DFT results

- C₂H₈FN₄O₄P in Cc, #9, -0.5% uniaxial strain parallel to [001]: r2SCAN+rVV10 cell volume per atom 8.9 Å^3/atom; vs observed: unstrained C2H8FN4O4P (Cc): volume 9.40 Å³/atom (120 K, diffraction)
- CaInNO in Pca2₁, #29: r²SCAN (remark: doubtful) reciprocal of the direction-averaged inverse hole effective mass 2.028 m_0
- Nb₇W₆O₃₀ in P3, #143: HSE06 electronic DOS in a window of about ±0.4 eV centered on the Fermi energy 0.247 states/eV per atom
- LAO (LaAlO₃) in Imma, #74: HSE06 cell volume per atom 10.8 Å^3/atom; vs observed: LaAlO3 (Pm-3m): volume 11.08 Å³/atom (diffraction)
- Ti₂CoPd in P4/mmm, #123: RPA@PBEsol (remark: doubtful: it includes the strain energy of another functional's geometry) E_form -0.42 eV/atom
- MgPb₂Sn₂S₅ in R3m, #160: PET-OMAD-S (machine-learned potential) E_form -0.68 eV/atom
- ZrSnS2Se2 in P3m1: LDA average electron effective mass 0.40 m_0
- C₆H₁₄F₂N₂O₁₀Sn₂ in P1̄, #2, under an applied pressure of 3 GPa: sX-LDA theoretical smallest valence-to-conduction band gap at the same k-point 3.381 eV, reciprocal of the direction-averaged inverse hole effective mass 2.029 m_0
- MgCdZn₄Se₆ in P3m1, #156, under uniaxial strain of -2.25% in the [11̄00] direction, other dimensions fixed: HSE06 mean nearest-neighbour distance 2.471 angstrom, shortest center-to-vertex distance in the Mg coordination polyhedron 2.514 angstrom, maximum first-shell bond length around magnesium 2.562 angstrom
- Fe₇Al in I4/mmm, #139: PBEsol+DMFT maximum long-time d-shell magnetic moment in the paramagnetic phase 2.210 Bohr magnetons, highest instantaneous on-site magnetic moment of the d electrons 2.541 Bohr magnetons
- TiCo₇ in P6̄m2, #187: r²SCAN (remark: doubtful) aggregate shear-wave velocity VS 1.901 km/s, θD^el 288.0 K
- Pd₂AgS₄ in P2/m, #10: PBEsol+DMFT theoretical energy gap 0.26 eV